{"formula": "rock-salt TiC", "sg": "Fm-3m", "xc": "GFN1-xTB (tight binding)", "Voigt–Reuss–Hill shear modulus [GPa]": 140.7, "aggregate Young's modulus Y (VRH) [GPa]": 360.2, "C11 [GPa]": 463.8, "C12 [GPa]": 177.5, "C44 [GPa]": 139.1, "Voigt-Reuss-Hill Poisson ratio ν_VRH": 0.280, "measured": "shear modulus 188 GPa (isotropic average), Young's modulus 450 GPa, C11 512 GPa (single crystal), C12 113 GPa, C44 180.9 GPa (single crystal, 298 K), Poisson's ratio 0.19 (bulk value)"}
{"formula": "elemental silicon-III", "case": "(001) plane strained biaxially by -2%", "xc": "SCC-DFTB (tight binding)", "E(ε) − E(0) [meV atom⁻¹]": 10.50, "mean in-plane normal stress in the tension-positive convention [GPa]": -4.674}
{"formula": "zirconium orthosilicate", "sg": "P321, No. 150", "xc": "PBE0@PBE", "calculated E_gap [eV]": 7.13, "measured": "ZrSiO4 (phase not stated): band gap 6.5 eV"}
{"formula": "Na₄Au₂CTe", "sg": "Amm2, No. 38", "xc": "PW91", "heat of formation [eV per atom]": -0.08}
{"formula": "Fe₄GeSi₃", "sg": "R3, No. 146", "case": "(0001) plane strained biaxially by +1%", "xc": "GGA-PBE", "magnetic moment [Bohr magnetons per atom]": 0.48}
{"formula": "Co₃Pd₂Si₁₀", "sg": "C2/m, No. 12", "xc": "GGA-PBEsol", "heat of formation [eV per atom]": -0.48}
{"formula": "Ge2SSe", "case": "sheet, +2.4% biaxial strain in its plane", "xc": "GGA-PBE", "remark": "without LO-TO splitting", "highest optical phonon frequency at Γ [1/cm]": 310}
{"formula": "Bi2As4SeTe8", "sg": "Cm", "case": "on the lattice of Bi2Sb4SeTe8", "xc": "LDA", "remark": "doubtful: the gap is so narrow that the bands may be inverted", "conduction-band effective mass [mₑ]": 0.12}
{"formula": "Re₂CoSi", "sg": "F4̄3m, No. 216", "case": "fixed Mn₂CoSi cell", "xc": "PET-OMat-S (machine-learned potential)", "C11 [GPa]": 554.5, "C12 [GPa]": 628.9, "C44 [GPa]": 140.7}
{"formula": "TiMoSSe3", "sg": "P3m1", "xc": "r2SCAN+rVV10", "remark": "doubtful", "density of electronic states g(E) within roughly 0.2 eV on either side of the Fermi level [states/eV per atom]": 0.200}
{"formula": "GeSe", "case": "sheet", "xc": "PW91", "average in-plane Young's modulus of the sheet [N/m]": 33.95}
{"formula": "NbPBr", "sg": "P6̄m2, No. 187", "xc": "PBE+D3(BJ)", "volume [Å³/atom]": 19.3}